Al$_2$CaMg$_2$ (space group Cm) by PBEsol => volume 24.0 Å³ per atom
AlGaS$_3$ (space group C2/m) by SevenNet-0 (machine-learned potential) => volume 19.3 Å³ per atom
Hf4AgCu (space group C2/m), -2% uniaxial strain along [001] by MACE-MPA-0 (machine-learned potential) => volume 19.6 Å³ per atom
GaInSb$_2$ (space group P3m1), (0001) in-plane biaxial strain of +1% by PBE+D3 => volume 33.0 Å³ per atom
half-Heusler CoSbTi, uniaxial [110] strain of +1.2% by PBEsol => volume 16.5 Å³ per atom
MgAgAs-type HfNiSn by PBE => volume 19.1 Å³ per atom; vs measured: volume 18.77 Å³/atom (diffraction)
TbTe$_2$ (space group P4/nmm), (001) in-plane biaxial strain of +0.75% by SevenNet-0 (machine-learned potential) => volume 29.6 Å³ per atom
HfCoGa (space group P-62m), -4.5% biaxial strain in the (10-10) plane by PBEsol => volume 13.9 Å³ per atom
chalcopyrite As$_2$CdSi by r2SCAN => volume 24.0 Å³ per atom
Cl$_2$F$_3$Li$_5$ (space group R-3m), under 6 GPa by PBEsol => volume 10.2 Å³ per atom
ClCsIRb (space group P4mm), (001) in-plane biaxial strain of -2.4% by PBEsol => volume 45.6 Å³ per atom
AlGe$_2$O$_6$Ta (space group P4/mmm) by CHGNet 0.3.0 (machine-learned potential) => volume 11.8 Å³ per atom